Q: What does r²SCAN give for the neutral gallium vacancy (VGa) (site 2 of 2) in defect chalcopyrite zinc gallium telluride (supercell size: 35 atoms)?
A: The total spin magnetic moment of the cell is 1 μ_B and the largest atomic spin magnetic moment is 0.263 μ_B.

Task: estimate the r²SCAN+rVV10 result for a free-standing 2D crystal of alpha-titanium trichloride (#148) (2L).
Answer: calculated E_gap 0.6 eV

Task: estimate the PET-OMat-S (machine-learned potential) result for aluminum replacing calcium (AlCa) in ZnCaF4 (#65) (1 of 4 replaced).
Answer: substitution energy E_sub 2.9 eV

Q: What does PBE+D3(BJ) give for a (10-10) slab of barium chloride (around 14 angstroms thick, outermost chlorine swapped out for bromine)?
A: The calculated direct gap E_g,dir is 4.540 eV.

Q: What does r²SCAN give for CSi3 (#11)?
A: The volume is 15 Å^3/atom.

Task: estimate the PBE+D3(BJ) result for a free-standing 2D crystal of rhombohedral molybdenum disulfide (4L) (remark: doubtful).
Answer: E_vac − E_CBM 4.2 eV
Experiment gives MoS2 (P63/mmc) an electron affinity of 4 eV.

Task: estimate the DFT-LDA result for Pb3SSeTe(11-20) (#156) (thickness t = 4.3 Å).
Answer: calculated direct gap E_g,dir 1.504 eV

Task: estimate the PET-OMat-S (machine-learned potential) result for orthorhombic PtSi (Pnma).
Answer: volume 15 Å^3/atom
In the lab, it shows a volume of 14.79 Å³/atom (diffraction).

Q: What does PBE+D3 give for ordered In0.8Ga0.2P0.4As0.6(11-20) (#160) (thickness t = 4.2 Å) (remark: doubtful: it includes the strain energy of another functional's geometry)?
A: The γ_surf is 0.5 J m⁻².

Q: What does PBE+D4 give for a (11-20) slab of LaSr (around 12 angstroms thick, outermost strontium swapped out for calcium)?
A: The calculated E_gap is 0.0 eV.

Task: estimate the GGA-PBE result for Ge2SiC(11-20) (#156) (thickness t = 3.6 Å).
Answer: VBM depth below vacuum 4.4 eV

Q: What does GGA-PBE give for Ni2CoSi6(100) (#139) (thickness t = 3.8 Å)?
A: The electron work function is 4.6 eV.

Q: What does r²SCAN+D4 give for a free-standing 2D crystal of Bi5SbSe9?
A: The ΔH_f is -0.4 eV per atom.

Q: What does GGA-PBEsol give for the (110) surface of TaAl (P4/mmm) (9.9 Å film)?
A: The calculated E_gap is 0.0 eV.
Experiment gives bulk TaAl (phase not stated) a band gap of 0 eV (metallic, no gap).

Task: estimate the GGA-PBEsol result for B1 sodium fluoride(001) (thickness t = 6.9 Å).
Answer: average nearest-neighbor distance ⟨d_NN⟩ 2.309 angstrom, height difference between the highest and lowest nuclei in the film 4.645 angstrom and minimum atomic pair distance r_min 2.302 angstrom

Q: What does optB88-vdW give for a sheet of HfZrTaS6 (Cm) (1 layer)?
A: The electron work function is 5.5 eV.